Computed values

When NbKH₃ (#221) (+2% (111) biaxial strain) is calculated with PET-OMAD-S (machine-learned potential) (remark: without LO-TO splitting), the highest optical phonon frequency at Γ is 1344 1/cm.
When half-Heusler TiCoSb (F-43m) (at 6 GPa) is calculated with rev-vdW-DF2 (remark: without LO-TO splitting), the highest optical phonon frequency at Γ is 271 1/cm. As measured, TiCoSb (half-Heusler, F-43m) at ambient pressure has a highest zone-centre phonon of 264 cm⁻¹ (300 K, Raman spectroscopy).
We ran r²SCAN on Hf₃Si₃N₈ (#44) (P = 8 GPa) and found that its effective mass of electrons is 0.59 m₀.
When La3TaO7 (Cmmm) (-1% biaxial strain in the (001) plane) is calculated with PBE, the maximum first-shell Ta–neighbour separation r_max is 2.014 Å and the lattice strain Δd/d0 of the (001) planes is 0.622 %.